Simulation summary

We ran DFT (r2SCAN) on AlB2-type hafnium diboride (P6/mmm) ((10$\bar{1}$0) in-plane biaxial strain of +2.25%, no out-of-plane cell relaxation) and found that its ⟨d$_{NN}$⟩ is 2.052 Å, its shortest Hf–neighbor distance in the first coordination shell is 2.540 Å and its maximum first-shell bond length around hafnium is 2.560 Å. We ran DFT-PBEsol on In$_{3}$Al$_{2}$P$_{4}$Sb (R3m) and found that its B$_{0}$ is 67 GPa. When MgFe$_{2}$O$_{3}$ (C2/m) (at 4.5 GPa) is calculated with hybrid DFT (HSE06) (remark: not the ground state; doubtful), the computed energy gap is 2.80 eV. When LaPt$_{2}$Cd$_{2}$ (I4/mmm) is calculated with MS-PBEl, the formation energy per atom is -0.69 eV per atom. When Y$_{2}$IrGa$_{3}$ (Cm) is calculated with PET-OMAD-S (machine-learned potential), the formation energy per atom is -0.80 eV per atom. We ran PET-OMat-S (machine-learned potential) on W$_{2}$NiAl$_{3}$ (R$\bar{3}$m) and found that its volume per atom is 14.0 Å^3/atom. We ran PBEsol+D3(BJ) on CsCl$_{2}$ (C2/m) and found that its volume per atom is 34.2 Å^3/atom. We ran optPBE-vdW on zinc-blende mercury sulfide ((001) in-plane biaxial strain of +3%, no out-of-plane cell relaxation) and found that its strain energy per atom is 14.12 meV per atom and its average in-plane stress (σ$_{xx}$ + σ$_{yy}$)/2 (tensile > 0) is 2.650 GPa. We ran DFT-PBEsol on BeO (P42/mnm) and found that its shear modulus (VRH average) is 128.4 GPa, its polycrystalline Young's modulus (Hill) is 318.4 GPa, its elastic constant C$_{11}$ is 330.5 GPa, its elastic constant C$_{12}$ is 135.3 GPa and its elastic constant C$_{13}$ is 115.3 GPa. In the lab, BeO (P63mc) shows a shear modulus of 165 GPa (293 K, polycrystal average from single-crystal data) and a Young's modulus of 386 GPa (powder, 273 K, resonant vibration data from the literature). We ran MACE-MPA-0 (machine-learned potential) on AlB2-type VB2 (P6/mmm) (+3% uniaxial strain along [0001], other dimensions held) and found that its lowest zone-centre optic mode frequency (negative when imaginary) is 414.6 cm⁻¹. When In$_{2}$P$_{2}$S$_{2}$Te$_{5}$Se (P1) (uniaxial strain ε = -0.5% along [010]) is calculated with DFT (r2SCAN) (remark: doubtful), the static dielectric constant ε$_{0}$ is 12.6. We ran DFT-PBEsol on SrRuTeO$_{6}$ (P312) (uniaxial strain ε = -0.8% along [0001]) (remark: without LO-TO splitting) and found that its maximum zone-center phonon frequency (no LO-TO splitting) is 661 cm⁻¹.